Simulation summary

At the DFT-PBEsol level, AgPd2Zr (P4/mmm) (at the lattice parameters of MgZrPd2) shows an electronic density of states near the Fermi level (within about 0.2 eV) of 0.677 states/eV per atom, an avg. Fermi velocity vF of 4.016 10⁵ m/s, a Drude plasma energy ħω_p averaged over directions of 5.159 eV, a Drude ħω_p (ab-plane component) of 4.643 eV, a c-axis unscreened plasma energy of 6.061 eV and a ρ0λ averaged over transport directions of 10.64 10⁻¹⁶ Ω m².

As measured, Ti3Cu4 (I4/mmm) has an ordered moment of 0.17 μB (single crystal, for Ti, 5 K, single-crystal neutron diffraction). At the PBEsol+SOC level, Ti3Cu4 (I4/mmm) shows an electronic density of states near the Fermi level (within about 0.2 eV) of 0.537 states/eV per atom, a highest spin magnetic moment among all atomic sites of 0.263 μB and a magnitude of the largest atomic orbital magnetic moment of 0.003 μB.

According to r2SCAN+SOC, AsCdPSn (R3m) has an electronic density of states near the Fermi level (within about 0.2 eV) of 0.055 states/eV per atom.

At the DFT-r2SCAN level, Ti2MoAu (P4/mmm) shows an electronic density of states near the Fermi level (within about 0.2 eV) of 0.799 states/eV per atom, an avg. Fermi velocity vF of 3.385 10⁵ m/s, a Drude plasma energy ħω_p averaged over directions of 4.395 eV, a Drude ħω_p (ab-plane component) of 4.543 eV, a c-axis unscreened plasma energy of 4.085 eV and a ρ0λ averaged over transport directions of 10.52 10⁻¹⁶ Ω m².

At the AM05 level, AgCaCu (P4/nmm) (at the lattice parameters of CaMgCu) shows an electronic density of states near the Fermi level (within about 0.2 eV) of 0.473 states/eV per atom.

At the DFT-HSE06 level, TiIn (P4/mmm) shows an electronic density of states near the Fermi level (within about 0.2 eV) of 0.508 states/eV per atom and an avg. Fermi velocity vF of 5.429 10⁵ m/s.

At the AM05 level, MnPtZr (P4/nmm) (remark: not the ground state) shows an electronic density of states near the Fermi level (within about 0.2 eV) of 1.035 states/eV per atom, a spin polarization near EF of -17.00 % and a highest spin magnetic moment among all atomic sites of 3.435 μB.

According to DFT-PBEsol, AlCoSb (F-43m) has an electronic density of states near the Fermi level (within about 0.2 eV) of 0.468 states/eV per atom, an avg. Fermi velocity vF of 6.231 10⁵ m/s, a VRH shear modulus G of 60.83 GPa, a Young's modulus (Voigt–Reuss–Hill average) of 158.3 GPa, an elastic stiffness coefficient c11 of 212.8 GPa and an elastic stiffness coefficient c12 of 92.75 GPa.

At the LAK level, AuSn (Pm-3m) shows an electronic density of states near the Fermi level (within about 0.2 eV) of 0.412 states/eV per atom and an avg. Fermi velocity vF of 13.05 10⁵ m/s.

According to HSEsol, copper(II) phosphide (Cu3P2) (P-4m2) has an electronic density of states near the Fermi level (within about 0.2 eV) of 0.293 states/eV per atom.

When CoPt3 (Pm-3m) is measured, the ordered moment is 1.64 μB (Cu3Au type, for Co, atomically ordered). At the r2SCAN+SOC level, CoPt3 (Pm-3m) (remark: doubtful: the run may have ended in a false, metastable or unconverged electronic or spin state) shows an electronic density of states near the Fermi level (within about 0.2 eV) of 1.361 states/eV per atom, a highest spin magnetic moment among all atomic sites of 2.235 μB and a magnitude of the largest atomic orbital magnetic moment of 0.082 μB.

According to DFT-r2SCAN, Cu6NSi2 (Fm-3m) (remark: doubtful) has an electronic density of states near the Fermi level (within about 0.2 eV) of 0.394 states/eV per atom.

At the DFT (LDA) level, AgAlMo2Ru4 (R-3m) (under uniaxial strain of -3.6% in the [0001] direction) shows an electronic density of states near the Fermi level (within about 0.2 eV) of 0.344 states/eV per atom, an energy difference ΔE with respect to the unstrained lattice of 20.15 meV atom⁻¹ and a longitudinal stress in uniaxial tension (+) or compression (−) of -13.09 GPa.

At the DFT-PBEsol level, NiSi (Immm) shows an electronic density of states near the Fermi level (within about 0.2 eV) of 0.512 states/eV per atom and an avg. Fermi velocity vF of 4.364 10⁵ m/s.

At the optB88-vdW level, C2HfZr2 (R-3m) (at the lattice parameters of HfTi2C2) shows an electronic density of states near the Fermi level (within about 0.2 eV) of 0.384 states/eV per atom.

According to DFT-HSE06, InIr5 (P-62m) has an electronic density of states near the Fermi level (within about 0.2 eV) of 0.564 states/eV per atom.

At the DFT-r2SCAN level, HfPdTiW (P4mm) shows an electronic density of states near the Fermi level (within about 0.2 eV) of 0.642 states/eV per atom, an avg. Fermi velocity vF of 4.262 10⁵ m/s, a Drude plasma energy ħω_p averaged over directions of 4.719 eV, a Drude ħω_p (ab-plane component) of 5.157 eV, a c-axis unscreened plasma energy of 3.690 eV and a ρ0λ averaged over transport directions of 11.29 10⁻¹⁶ Ω m².

According to PBEsol+SOC, CrCuTe4 (P2/m) has an electronic density of states near the Fermi level (within about 0.2 eV) of 0.409 states/eV per atom, a highest spin magnetic moment among all atomic sites of 2.842 μB and a magnitude of the largest atomic orbital magnetic moment of 0.003 μB.

According to MS-PBEl, In3Zr (I4/mmm) has an electronic density of states near the Fermi level (within about 0.2 eV) of 0.345 states/eV per atom and an avg. Fermi velocity vF of 6.587 10⁵ m/s.

At the DFT-HSE06 level, Co4MoTi5 (P4/mmm) shows an electronic density of states near the Fermi level (within about 0.2 eV) of 0.668 states/eV per atom.

At the DFT (LDA) level, MoNNb (Pmn2_1) shows an electronic density of states near the Fermi level (within about 0.2 eV) of 0.701 states/eV per atom.

According to r2SCAN+D3(BJ)-ATM, NSc2 (P6_3mc) ((11-20) in-plane biaxial strain of +3.6%, no out-of-plane cell relaxation) has an electronic density of states near the Fermi level (within about 0.2 eV) of 0.772 states/eV per atom, an energy difference ΔE with respect to the unstrained lattice of 30.94 meV atom⁻¹ and an average in-plane stress (tensile positive) of 8.001 GPa.

At the DFT-r2SCAN level, Mg2Te3Zn (P-3m1) shows an electronic density of states near the Fermi level (within about 0.2 eV) of 0.118 states/eV per atom.

When Mo (Im-3m) is measured, the plasma energy is 7.46 eV (by Drude fit to optical constants). When Mo (Im-3m) is measured, the product of resistivity and mean free path is 6.2 10⁻¹⁶ Ω m² (film, 295 K, by Fuchs' model, Fuchs-Sondheimer fit of resistivity against thickness). At the DFT-r2SCAN level, molybdenum (Mo) shows an electronic density of states near the Fermi level (within about 0.2 eV) of 0.568 states/eV per atom, an avg. Fermi velocity vF of 8.395 10⁵ m/s, a Drude plasma energy ħω_p averaged over directions of 8.705 eV and a ρ0λ averaged over transport directions of 6.195 10⁻¹⁶ Ω m².

According to LAK, AsZr2 (I4/mmm) (under uniaxial strain of +1% in the [001] direction) has an electronic density of states near the Fermi level (within about 0.2 eV) of 0.554 states/eV per atom.

According to DFT-PBEsol, Cs2H6KRu (Fm-3m) has an electronic density of states near the Fermi level (within about 0.2 eV) of 0.762 states/eV per atom, a spin polarization near EF of -100 %, a VRH shear modulus G of 13.27 GPa, a Young's modulus (Voigt–Reuss–Hill average) of 33.42 GPa, an elastic stiffness coefficient c11 of 37.85 GPa and an elastic stiffness coefficient c12 of 15.75 GPa.

At the rMS-RPBEl level, Au3Mo (P6_3/mmc) (at the lattice parameters of MoIr3) shows an electronic density of states near the Fermi level (within about 0.2 eV) of 0.944 states/eV per atom.

At the rev-vdW-DF2 level, AlCd2 (P-62m) (remark: doubtful) shows an electronic density of states near the Fermi level (within about 0.2 eV) of 0.375 states/eV per atom.

At the DFT-PBEsol level, AgAuRb2Te2 (P-6m2) (at the lattice parameters of K2AgAuTe2) shows an electronic density of states near the Fermi level (within about 0.2 eV) of 0.028 states/eV per atom.

According to DFT-PBEsol, Hf2SSe (Imma) has an electronic density of states near the Fermi level (within about 0.2 eV) of 0.390 states/eV per atom, a VRH shear modulus G of 67.54 GPa, a Young's modulus (Voigt–Reuss–Hill average) of 170.8 GPa, a Voigt-Reuss-Hill Poisson ratio ν_VRH of 0.265, a vL (polycrystal) of 4.425 km/s and an isotropic aggregate VS of 2.504 km/s.

According to DFT-HSE06, CGeSi3Sn5 (Cm) (at 0.5 gigapascals) has an electronic density of states near the Fermi level (within about 0.2 eV) of 0.027 states/eV per atom.

At the optB88-vdW level, Cd3GaPt4 (I4/mmm) shows an electronic density of states near the Fermi level (within about 0.2 eV) of 0.258 states/eV per atom.